Calculated properties

1. IrTeSe (Cm): PET-OMat-S (machine-learned potential) energy of formation -0.27 eV per atom
2. C49-titanium disilicide: DFT-PBEsol volume 13.9 Å³ per atom [measured: TiSi2 (Fddd): volume 14.14 Å³/atom (diffraction)]
3. boron nitride (P-6m2), isolated sheet, 1 layer: HSE06@PBE ionization potential 6.64 eV
4. SiGe (P63mc), neutral Ge vacancy (site 2 of 2), 32-atom cell, Ge-rich: DFT-PBE (remark: doubtful: it includes the strain energy of another functional's geometry) defect formation energy 2.06 eV
5. GeSiO4 (P21/c), (0 0 1) slab, 4.7 Å film: DFT-PBE surface energy 1.39 J/m²
6. Nb2N3 (P-3m1): DFT-r2SCAN density of states within about 0.2 eV of the Fermi level 0.389 states/eV per atom
7. PbSi2C3 (Imm2), (100) surface, 6.5 Å film: PW91 ionization potential 4.94 eV
8. SnGe (Pmm2), (1 0 0) slab, 15.3 Å film, hydrogen-capped: DFT-PBEsol work function 4.27 eV
9. WMo2Si6 (C222): DFT-r2SCAN lattice constant a 4.585 Å, lattice constant b 7.936 Å, lattice constant c 6.586 Å
10. AgP2VSe6 (C2), isolated sheet, 1 layer: HSE03 largest spin moment on one atom 1.949 μB
11. Ta3Nb (Fm-3m): DFT-PBE (remark: doubtful: it includes the strain energy of another functional's geometry) energy of mixing from Nb and Ta in the Im-3m structure 1.935 meV/atom
12. SnGeSSe3, Al substituting for Ge in a sheet, 25% Al: DFT-HSE06 (remark: doubtful) electron affinity 6.06 eV
13. epsilon-tantalum mononitride (P-62m), (10-10) slab, 15.1 Å film: DFT-PBE work function 3.86 eV [measured: TaN (phase not stated): work function 4.3 eV (film, approximate, gate metal)]
14. zinc-blende gallium(III) nitride, (1 1 0) slab, 9.7 Å film: DFT-PBE surface energy 1.70 J/m²
15. Mg4Al3InP4O20 (P1): DFT-PBEsol (remark: doubtful: the cell isn't fully relaxed) mean electron mass 0.63 electron masses
16. trimagnesium diphosphide (P-3m1), (11-20) slab, 12.4 Å film: DFT-PBEsol mean distance to the nearest neighbour 2.555 Å, distance between the film's outermost nuclei 10.52 Å, shortest distance between two atoms 2.500 Å
17. WN (P63/mmc), In substituting for W (site 2 of 2), 1 in 16: DFT-r2SCAN (remark: doubtful: it includes the strain energy of another functional's geometry) substitution energy 1.99 eV
18. BaSrHf2O6 (Fm-3m): SCAN calculated band gap 4.19 eV
19. Nb2W2Se5Te3 (P3m1), neutral Se vacancy (site 3 of 5), 36-atom cell, from the pure elements: rev-vdW-DF2 defect formation energy 3.49 eV
20. MnFeNi2 (I-4m2), (1 0 0) slab, 5.2 Å film: MEAM (force field) (remark: not the ground state) surface energy 2.04 J/m²
21. B33 ZrNi (Cmcm), (001) surface, 10.2 Å film: DFT-r2SCAN density of states within about 0.2 eV of the Fermi level 0.797 states/eV per atom
22. LaYTaNbO8 (C2): r²SCAN+rVV10 (remark: doubtful: it includes the strain energy of another functional's geometry) energy of formation -3.52 eV per atom
23. TiFeO3 (R3c), germanium replacing iron, 1 in 8: LAK (remark: doubtful: it includes the strain energy of another functional's geometry) substitution energy 2.09 eV
24. InAlN2 (Pmn21), (1 0 0) slab, 4.9 Å film: DFT-PBEsol ionization potential 5.23 eV